Computed values

We ran r²SCAN+rVV10 on Ge3O4 in P21/c (+1.5% uniaxial strain along [001]) and found that its unit-cell parameter b is 4.456 angstrom, its lattice parameter c is 5.387 angstrom, its ρ is 5.235 g/cc, its avg. NN distance r_NN is 1.887 angstrom, its minimum distance from Ge to its nearest neighbors is 1.883 angstrom and its longest Ge–neighbour distance in the first coordination sphere is 1.934 angstrom. We ran r2SCAN meta-GGA on gold(III) phosphate in C2/c (remark: doubtful: two programs disagree under PBEsol) and found that its unit-cell parameter b is 5.745 angstrom. We ran r2SCAN meta-GGA on Cd3HgSe2STe in Cm and found that its unit-cell parameter b is 4.381 angstrom, its lattice parameter c is 7.553 angstrom, its ρ is 6.006 g/cc, its avg. NN distance r_NN is 2.633 angstrom, its angle between the a and c axes of the conventional cell is 117.8 ° and its minimum distance from Se to its nearest neighbors is 2.649 angstrom. We ran DFT (PBEsol) on CuBOSe in Cc (at a pressure of 1.5 GPa) (remark: doubtful) and found that its unit-cell parameter b is 8.416 angstrom. In experiments on HgMoO4 (C2/c), a = 11.282, b = 6.055, c = 5.154 Å (structure determination, on the paper's own axes). We ran r2SCAN meta-GGA on HgMoO4 in C2/c (+2.4% biaxial strain in the (100) plane) and found that its unit-cell parameter b is 6.283 angstrom, its lattice parameter c is 5.262 angstrom, its ρ is 7.024 g/cc, its avg. NN distance r_NN is 1.846 angstrom, its minimum distance from Mo to its nearest neighbors is 1.718 angstrom and its longest Mo–neighbour distance in the first coordination sphere is 1.945 angstrom. When RbKSb2F8 in C2 is calculated with r2SCAN meta-GGA (remark: doubtful: two programs disagree under PBEsol), the unit-cell parameter b is 4.674 angstrom and the lattice parameter c is 7.814 angstrom. When boron nitride in Fmm2 is calculated with r²SCAN+rVV10 (remark: doubtful), the unit-cell parameter b is 6.587 angstrom. When unstrained V2O5 (Pmmn) is measured, the density is 3.352 g/cm³ (295.75 K, pyknometry). We ran rVV10 on V2O5 in P-1 (-1% uniaxial strain along [100]) and found that its unit-cell parameter b is 6.632 angstrom, its ρ is 3.297 g/cc, its longest O–neighbour distance in the first coordination sphere is 2.025 angstrom and its mean lateral strain ε_lat is 0.142 %. We ran r2SCAN meta-GGA on TlAuI2 in C2/m (-1% uniaxial strain along [001]) and found that its unit-cell parameter b is 6.189 angstrom, its lattice parameter c is 6.312 angstrom, its ρ is 6.407 g/cc, its avg. NN distance r_NN is 2.721 angstrom, its minimum distance from I to its nearest neighbors is 2.576 angstrom and its longest I–neighbour distance in the first coordination sphere is 2.576 angstrom. We ran r2SCAN meta-GGA on NaLiClI in Cc (remark: doubtful: two programs disagree under PBEsol) and found that its unit-cell parameter b is 9.189 angstrom and its lattice parameter c is 7.122 angstrom. We ran r²SCAN+D3(BJ) on oxygen in C2/m (remark: doubtful) and found that its unit-cell parameter b is 5.967 angstrom, its lattice parameter c is 4.159 angstrom and its avg. NN distance r_NN is 1.204 angstrom. When Hg3Zn2Al in Cmmm is calculated with r2SCAN meta-GGA (remark: doubtful: two programs disagree under PBEsol), the unit-cell parameter b is 15.45 angstrom. We ran r²SCAN+rVV10 on NiO2F2 in P-1 (ε_[010] = +2.4%, uniaxial) and found that its unit-cell parameter b is 5.001 angstrom, its lattice parameter c is 5.274 angstrom, its ρ is 3.928 g/cc, its avg. NN distance r_NN is 1.606 angstrom, its minimum distance from F to its nearest neighbors is 1.825 angstrom and its longest F–neighbour distance in the first coordination sphere is 1.955 angstrom. Measurements on WO3 (monoclinic P21/n, P21/c) find b = 7.56 Å (300 K, on the paper's own axes). Measurements on unstrained WO3 (P21/c) find a density of 7.16 g/cm³. When monoclinic tungsten(VI) oxide in P21/c (ε_[010] = +1%, uniaxial) is calculated with DFT (PBEsol), the unit-cell parameter b is 7.585 angstrom, the ρ is 7.047 g/cc and the avg. NN distance r_NN is 1.799 angstrom. We ran r2SCAN meta-GGA on AuCu in Pmmn (remark: doubtful: two programs disagree under PBEsol) and found that its unit-cell parameter b is 3.454 angstrom. Experimentally, unstrained SiO2 (hexagonal) has a density of 2650 kg/m³ (298 K). We ran r2SCAN meta-GGA on silicon dioxide in P21/c (+1.5% (100) biaxial strain) and found that its unit-cell parameter b is 5.074 angstrom, its lattice parameter c is 10.18 angstrom, its ρ is 2.212 g/cc, its avg. NN distance r_NN is 1.612 angstrom, its minimum distance from O to its nearest neighbors is 1.611 angstrom and its longest O–neighbour distance in the first coordination sphere is 1.614 angstrom.